formula & space group & case & measured & theory & remark & result \\
\hline
pyrite-type zinc dioxide & - & -4.5% biaxial strain in the (001) plane, other dimensions held & - & AM05 & - & calculated direct band gap 2.459 eV \\
cubic magnesium orthogermanate (Mg2GeO4) & Fd-3m & +2% biaxial strain in the (001) plane, other dimensions held & Mg2GeO4 (spinel, Fd-3m): optical gap 5.1 eV (film, spectroscopic ellipsometry) & DD-r2SCANH & - & calculated direct band gap 6.697 eV \\
rhombohedral FrKBr2 & R-3m & on the lattice of FrKI2 & - & DFT-HSE06 & - & calculated direct band gap 4.726 eV \\
triclinic ScAsSSe3 & P1 & - & - & r2SCAN0 & - & calculated direct band gap 2.412 eV \\
hexagonal CaHOBr & P63mc & - & - & DD-PBE0 & - & calculated direct band gap 7.095 eV \\
tetragonal ordered CdSn0.5Ge0.5N2 & I-4 & on the lattice of Zn2SnGeN4 & - & B3LYP & - & calculated direct band gap 2.158 eV \\
orthorhombic In2Ga4PAs5 & Pmm2 & -2.4% uniaxial strain along [001] & - & evGW0@PBEsol & - & calculated direct band gap 0.958 eV \\
orthorhombic ordered Ga0.6Al0.4P0.6As0.4 & Imm2 & - & - & DFT-HSE06 & - & calculated direct band gap 2.021 eV; hole effective mass (harmonic mean over directions) 0.260 m_0 \\
zircon lutetium vanadate & - & - & band gap 3.76 eV (optical absorption) & DFT-HSE06 & - & calculated direct band gap 4.478 eV \\
InAu2AsSe4 & P1 & - & - & GW (G₀W₀@PBE) & - & calculated direct band gap 1.342 eV \\
trigonal BaMg2O3 & P-3m1 & - & - & DD-r2SCANH & - & calculated direct band gap 4.003 eV \\
Zn7S3SeTe3 & R3m & - & - & r2SCAN0+SOC & - & calculated direct band gap 1.868 eV \\
chalcostibite copper antimony disulphide & - & -1.6% biaxial strain in the (001) plane & unstrained CuSbS2 (Pnma): smallest direct gap 1.6 eV (300 K, optical absorption) & TASK & - & calculated direct band gap 1.491 eV \\
monoclinic CsRbLi2ZrSe4 & P2 & - & - & N12-SX & - & calculated direct band gap 3.526 eV \\
monoclinic SrCaMgTe3 & C2/c & - & - & CAM-B3LYP & - & calculated direct band gap 5.103 eV; polycrystalline shear modulus in the Voigt-Reuss-Hill approximation 23.40 GPa; aggregate Young's modulus Y (VRH) 58.62 GPa; Poisson's ratio (Hill) 0.253; longitudinal sound velocity v_l (polycrystalline) 3.940 km s⁻¹; transverse elastic wave velocity in the polycrystal 2.267 km s⁻¹ \\
hexagonal CsBeAs & P63/mmc & - & - & DD-RSH-CAM+SOC & - & calculated direct band gap 1.530 eV \\
monoclinic AuPS2 & Cm & - & - & HSE06+D3(BJ) & - & calculated direct band gap 1.229 eV \\
monoclinic nickel diphosphide & - & -1.5% biaxial strain in the (010) plane & unstrained NiP2 (C2/c): optical gap 0.73 eV (300 K, direct) & DFT-PBEsol & - & calculated direct band gap 0.160 eV \\
monoclinic Li2AlIrO4 & P2/m & +1% biaxial strain in the (100) plane & - & r2SCAN+SOC & - & calculated direct band gap 2.237 eV \\
monoclinic ordered CuGaSe0.5Te1.5 & C2 & -2.4% biaxial strain in the (001) plane & - & DD-r2SCANH & - & calculated direct band gap 1.258 eV \\
PbHg4Se5 & Imm2 & on the lattice of PbHg4S5 & - & DFT-HSE06 & doubtful: a control may not isolate what it is meant to, or may not be quite as described & calculated direct band gap 1.418 eV \\
orthorhombic GaAl2N3 & Imm2 & at 6 GPa & GaAl2N3 (alloy, P63mc): band gap 4.87 eV (film, optical transmittance and reflectance) & BEEF-vdW & - & calculated direct band gap 3.411 eV \\
Ba3N2 & R-3c & - & - & CAM-B3LYP & - & calculated direct band gap 3.369 eV \\
zinc-blende beryllium selenide & - & -0.8% biaxial strain in the (110) plane & unstrained BeSe (zincblende, F-43m): smallest direct gap 5.5 eV (direct gap at zone centre) & DFT-r2SCAN & - & calculated direct band gap 5.056 eV \\
orthorhombic Ag3VS2Se2 & Cmm2 & on the lattice of Na3VS2Se2 & - & DFT-PBEsol & - & calculated direct band gap 0.751 eV \\
alpha-SnS & Pnma & +2.4% biaxial strain in the (010) plane, other dimensions held & unstrained SnS (alpha-SnS, orthorhombic Pnma): smallest direct gap 1.3 eV (single crystal, 300 K, spectroscopic ellipsometry) & mBEEF & - & calculated direct band gap 1.752 eV \\
trigonal SrRu2O6 & P-31m & -3% biaxial strain in the (0001) plane & unstrained SrRu2O6 (P-31m): band gap 0.4 eV (single crystal, 10 K, Ru L3 RIXS) & DFT-HSE06 & - & calculated direct band gap 0.420 eV; elastic strain energy 20.76 meV/atom; direction-averaged in-plane stress σ_ip (positive for tension) -7.899 GPa \\
orthorhombic ordered Hg0.5Zn0.5S & Pmn21 & - & - & optPBE-vdW & - & calculated direct band gap 0.365 eV \\
tetragonal ordered MgSe0.4Te0.6 & I-4m2 & on the lattice of Mg5S2Te3 & - & HISS & - & calculated direct band gap 3.769 eV \\
Ca3Cd2Cu2As4 & P-3m1 & -2.25% biaxial strain in the (11-20) plane & - & DFT-r2SCAN & - & calculated direct band gap 0.651 eV \\
La3Tl3S3TeSe2 & Cm & - & - & DD-r2SCANH & - & calculated direct band gap 2.838 eV \\
orthorhombic ordered In0.6Ga0.4P0.8As0.2 & Imm2 & -1% biaxial strain in the (001) plane & - & DFT (LDA) & - & calculated direct band gap 0.332 eV \\